- hexagonal perovskite Ba₅Nb₄O₁₅: HSE06 theoretical band gap 4.13 eV [experimental value: band gap 3.85 eV (layered perovskite)]
- barium zirconate (BaZrO₃) (I4/mcm, tetragonal): HSE06 theoretical band gap 4.70 eV [experimental value: BaZrO3 (Pm-3m): band gap 5.1 eV (powder, UV-vis diffuse reflectance)]
- CaZnGa₄ (P6/mmm, hexagonal): r2SCAN theoretical band gap 0.00 eV
- silver sulphide (Ag₂S) (Cmcm, orthorhombic): HSE06 theoretical band gap 1.86 eV [experimental value: Ag2S (monoclinic, P21/c): band gap 1.0 eV]
- molybdenum(VI) oxide-II (P2₁/m, monoclinic): HSE06 theoretical band gap 3.30 eV [experimental value: MoO3 (Pnma): band gap 2.9 eV (direct)]
- Sb₃Te₂S (P3̄m1, trigonal): HSE06 (remark: without spin-orbit coupling) theoretical band gap 0.00 eV
- Mg2HgF6 (P-31m): DD-RSH-CAM with spin-orbit coupling theoretical band gap 8.69 eV
- ScSbS₃ (P2₁/m, monoclinic): G0W0 with spin-orbit coupling theoretical band gap 1.78 eV
- CdZnGe₂P₄ (P2₁2₁2, orthorhombic): HSE06 theoretical band gap 1.97 eV
- NaCl-type strontium oxide, start: HSE06: G0W0@HSE06 with spin-orbit coupling theoretical band gap 6.06 eV [experimental value: band gap 5.8 eV]
- BaBi₂O₄ (C2/m, monoclinic): HSE06 theoretical band gap 3.71 eV
- Bi₂OTe₂ (P4/nmm, tetragonal): HSE06+D3 theoretical band gap 0.83 eV
- InBrF2 (C2/m): HSE06+D3 theoretical band gap 4.20 eV
- Sb₃SiSe₆ (R3, rhombohedral): rev-vdW-DF2 theoretical band gap 0.00 eV
- tetragonal BaTiO3 (P4mm): HSE06 theoretical band gap 3.31 eV [experimental value: band gap 3.3 eV (tetragonal)]
- CsGeTaS5 (P-1): HSE06 theoretical band gap 1.71 eV [experimental value: CsGeTaS5 (triclinic): band gap 1.99 eV]